DFT (PBEsol) predicts that ZnHgSeTe [R3m] (-1.5% biaxial strain in the (10-10) plane) has a volume of 28.0 Å³/atom.

DFT (PBE) gives zinc(II) oxide a bulk modulus of 129 GPa. In experiments on it, the bulk modulus is 143.5 GPa (zincite, single crystal, 298 K, adiabatic).

DFT (PBEsol) predicts that Si2CGe [P3m1] (-3.6% uniaxial strain along [0001]) has a density of states within about 0.2 eV of the Fermi level of 0.231 states/eV per atom, a mean Fermi velocity of 5.029 10⁵ m/s, an energy relative to the unstrained cell of 14.09 meV/atom and a uniaxial stress, positive in tension of -9.113 GPa.

DFT-LDA predicts that GaBP2 [R3m] has a lowest optical phonon at the zone centre (negative if imaginary) of 127.7 cm⁻¹.

HSE06@PBE predicts that ordered MoS0.5Se1.5 [P-3m1] (+0.75% biaxial strain in the (0001) plane) has a computed band gap of 1.01 eV.

DFT (PBE) gives a 2D sheet of antimony sulfide a mean distance to the nearest neighbour of 2.725 Å, a height between the outermost atoms of 6.511 Å, a lattice constant a of 3.921 Å and a mean distance from the S site to its first shell of neighbours of 2.793 Å.

DFT (PBEsol) predicts that NiAl2 [P-3m1] (+1% biaxial strain in the (0001) plane) has a density of states within about 0.2 eV of the Fermi level of 0.427 states/eV per atom, an energy relative to the unstrained cell of 2.081 meV/atom and a mean in-plane stress, positive in tension of 2.387 GPa.

HSE06@PBE predicts that Mg3ZnS4 [C2/m] (+2.4% biaxial strain in the (010) plane, other dimensions held) has a computed smallest direct gap of 2.861 eV.

r2SCAN meta-GGA gives tetragonal PTO (+2% biaxial strain in the (001) plane, other dimensions held) a static dielectric constant of 43.5. As measured, unstrained PbTiO3 (P4mm) has a static permittivity of 190 (298 K).

r2SCAN meta-GGA predicts that AuAg2PdIn [R3m] has a formation energy of -0.09 eV/atom.

DFT (PBE) gives Heusler Co2MnGa [Fm-3m] (+1.5% uniaxial strain along [110]) a volume of 11.7 Å³/atom.

DFT-LDA gives CoPd2NiGe4 [Pm] (-0.75% uniaxial strain along [001]) a longest distance from Ni to its first shell of neighbours of 2.888 Å and a mean transverse strain of 0.263 %.

DFT-LDA gives MgCrPBr [Pmm2] a volume of 23.6 Å³/atom.

rev-vdW-DF2 gives PbSnCl4 [C2/m] a mean electron effective mass of 0.78 m_e.

DFT (PBEsol) predicts that aluminum nitride (+0.5% uniaxial strain along [0001]) (remark: without LO-TO splitting) has a highest zone-center phonon frequency of 712 cm-1. Experiment gives AlN (F-43m) a highest zone-centre phonon of 646 cm⁻¹ (film, infrared spectroscopic ellipsometry).

DFT (PBE) gives double perovskite Sr2AlSbO6 a static dielectric constant of 20.8.